PET-OMAD-S (machine-learned potential) predicts that TiMoC2 [P4/mmm] has a bulk elastic modulus of 278 GPa. PBEsol predicts that wurtzite gallium monoarsenide (remark: without LO-TO splitting) has a highest-frequency Γ mode without LO–TO splitting of 268 1/cm. As measured, GaAs (P63mc) has a highest zone-centre phonon of 267 cm⁻¹ (nanostructure, Raman scattering at room temperature). PBE gives a 2D sheet of Mo2Se2TeS (+3% biaxial strain in its plane) a vacuum work function of 5.14 eV. SevenNet-0 (machine-learned potential) predicts that tetragonal TiTaCo6 [P4/mmm, tetragonal] (+3% uniaxial strain along [100]) has a strain-induced change in total energy of 3.201 meV per atom and a uniaxial normal stress (compression negative) of 3.045 GPa. rev-vdW-DF2 gives trigonal TiOS [P3m1, trigonal] (remark: without LO-TO splitting) a highest-frequency Γ mode without LO–TO splitting of 477 1/cm. LDA predicts that SnSi2Ge3 [P3m1] (+2% biaxial strain in the (0001) plane) has a density of states N(E) averaged over approximately EF ± 0.2 eV of 0.044 states/eV per atom. HSE06 gives a 2D sheet of CrMoO6 (-0.5% biaxial strain in its plane) a computed energy band gap of 2.45 eV. rigid-ion Morse (force field) gives cubic BaZrO3 [Pm-3m] (-1.2% uniaxial strain along [111]) an atomic volume of 14.7 Å³/atom. As measured, unstrained BaZrO3 (Pm-3m) has a volume of 14.73 Å³/atom (diffraction). HSE06 gives orthorhombic Nb3VO8 [Cmmm, orthorhombic] (-3% uniaxial strain along [010]) (remark: not the ground state; doubtful: the result may have an error that comes from the set-up or the analysis) a maximum site-projected spin moment of 1.784 μ_B. PBE predicts that monoclinic Sc4N3F3 [C2, monoclinic] has a hole effective mass mh* harmonically averaged over directions of 2.470 m₀. PBE gives trigonal Al2InN3 [P-3m1, trigonal] an atomic volume of 9.9 Å³/atom. PBEsol predicts that rhombohedral LaYAl2O6 [R32, rhombohedral] (+2.4% uniaxial strain along [0001]) has an atomic volume of 10.7 Å³/atom. r2SCAN predicts that orthorhombic FeMn2Pt [Pmmm, orthorhombic] (remark: not the ground state) has a magnetization M of 2.39 Bohr magnetons per atom. PBEsol predicts that orthorhombic MgPb [Pmma, orthorhombic] has a density of states N(E) averaged over approximately EF ± 0.2 eV of 0.416 states/eV per atom and a mean magnitude of the group velocity on the Fermi surface of 11.64 10⁵ m/s. r2SCAN gives orthorhombic Ag2Se (disilver selenide) [P212121, orthorhombic] (-1.5% biaxial strain in the (001) plane) a maximum first-shell Ag–neighbour separation r_max of 3.677 Å and a strain perpendicular to the (001) plane of 2.698 %. PBEsol gives monoclinic CuAl2B6 [C2/m, monoclinic] (-1.2% biaxial strain in the (001) plane) a maximum first-shell Al–neighbour separation r_max of 2.439 Å and a strain perpendicular to the (001) plane of 1.345 %. LDA gives CuAu-I ordered In0.5Ga0.5As [P-4m2, tetragonal] (+0.8% biaxial strain in the (001) plane) a wavenumber of the lowest-lying optical phonon at the Brillouin zone centre (negative if imaginary) of 56.73 1/cm. PBEsol predicts that monoclinic Mg10TlIn [C2, monoclinic] (-2.4% biaxial strain in the (001) plane) has a computed energy band gap of 0.00 eV. PBE predicts that TiWO5 [Pmn21] has an E_f of -2.46 eV/atom. PBE gives tetragonal HfVN2 [P4/mmm, tetragonal] a density of states N(E) averaged over approximately EF ± 0.2 eV of 0.698 states/eV per atom, a mean magnitude of the group velocity on the Fermi surface of 4.044 10⁵ m/s, a spin polarisation near the Fermi level of 42.27 % and a maximum site-projected spin moment of 1.003 μ_B. PET-OMAD-S (machine-learned potential) gives tetragonal Na2ScBiSb [P4/nmm, tetragonal] (at 1 GPa) an atomic volume of 28.7 Å³/atom. PET-OMAD-S (machine-learned potential) predicts that tetragonal Li2PbPAs [P4mm, tetragonal] has an atomic volume of 21.0 Å³/atom. PET-OMAD-S (machine-learned potential) gives orthorhombic HfTa2NbC4 [Pmm2, orthorhombic] (remark: without LO-TO splitting) a highest-frequency Γ mode without LO–TO splitting of 672 1/cm. LDA gives monoclinic In4AlGa3N7As [Pm, monoclinic] (remark: doubtful: it includes the strain energy of another functional's geometry) an E_f of -0.44 eV/atom. PBE+U gives orthorhombic Gd3Hg6Ge5 [Pmmn, orthorhombic] a unit-cell edge length a of 4.082 Å, a b-axis lattice constant of 13.27 Å and a c-axis length of 12.16 Å. PBEsol predicts that tetragonal GdAg2Si2 [I4/mmm, tetragonal] has a computed energy band gap of 0.00 eV. r2SCAN gives TaWO4 [Cmmm] (remark: doubtful: it includes the strain energy of another functional's geometry) an E_f of -2.39 eV/atom. PBE0 gives GaF3 [R-3c] (on the lattice of AlF3) a computed energy band gap of 8.18 eV. In the lab, unstrained GaF3 (R-3c) shows a band gap of 9.8 eV. AM05 gives rhombohedral LaAlSe3 [R-3c, rhombohedral] a conduction-band effective mass of 0.70 m₀. Stillinger-Weber (force field) gives zinc-blende ZnS (+2.4% biaxial strain in the (001) plane, other dimensions held) a strain-induced change in total energy of 10.72 meV per atom and a mean in-plane normal stress in the tension-positive convention of 3.476 GPa. MACE-MPA-0 (machine-learned potential) predicts that rhombohedral Ca2Zn3O5 [R3m, rhombohedral] has a C44 of 8.37 GPa, a Voigt-Reuss-Hill Poisson ratio ν_VRH of 0.404, a longitudinal acoustic velocity (polycrystalline average) of 5.432 km s⁻¹, a transverse sound velocity vt of the polycrystalline aggregate of 2.185 km s⁻¹ and a θD from elastic constants of 301.2 K. PBE gives tetragonal ZrO2 (zirconium(IV) oxide) [P42/nmc, tetragonal] (-4.5% biaxial strain in the (100) plane, other dimensions held) (remark: without LO-TO splitting) a highest-frequency Γ mode without LO–TO splitting of 704 1/cm. In the lab, unstrained ZrO2 (tetragonal, P42/nmc) shows a highest zone-centre phonon of 648 cm⁻¹ (powder, Raman spectroscopy).